Computed values

triclinic C₁₁H₁₃ClN₂O (#2) (+0.5% [100] uniaxial strain) was studied in HSE06+D3, where its lattice parameter along the a axis equals 7.225 Å, its lattice parameter b equals 8.573 Å, its lattice parameter c equals 9.772 Å, its volumetric mass density equals 1.385 g/cm^3, its average nearest-neighbour interatomic distance equals 1.155 Å and its min. O–1NN distance equals 1.004 Å. As measured, C11H13ClN2O (P-1) has a = 7.348, b = 8.642, c = 9.832 Å (single crystal, 296 K, single-crystal X-ray diffraction, on the paper's own axes).
Within r²SCAN+D3(BJ), TiVPtS6 (Cm) is found to have a lattice parameter along the a axis of 12.85 Å, a lattice parameter b of 3.396 Å, a lattice parameter c of 8.033 Å, a volumetric mass density of 4.817 g/cm^3, an average nearest-neighbour interatomic distance of 2.344 Å and a conventional-cell β of 106.9 degrees.
Within HSE06 hybrid DFT, triclinic GaIn₂BNP₃ (#1) (under biaxial strain of -1% in the (010) plane) is found to have a lattice parameter along the a axis of 5.221 Å, a lattice parameter b of 5.322 Å, a lattice parameter c of 6.062 Å, a volumetric mass density of 5.034 g/cm^3, an average nearest-neighbour interatomic distance of 1.951 Å and a min. In–1NN distance of 2.199 Å.
Within r2SCAN meta-GGA, PtPdSi2 (P21/m) (+1.2% biaxial strain in the (010) plane) is found to have a lattice parameter along the a axis of 5.646 Å, a lattice parameter b of 3.510 Å, a lattice parameter c of 6.097 Å, a volumetric mass density of 9.833 g/cm^3, an average nearest-neighbour interatomic distance of 2.438 Å and a min. Pd–1NN distance of 2.435 Å.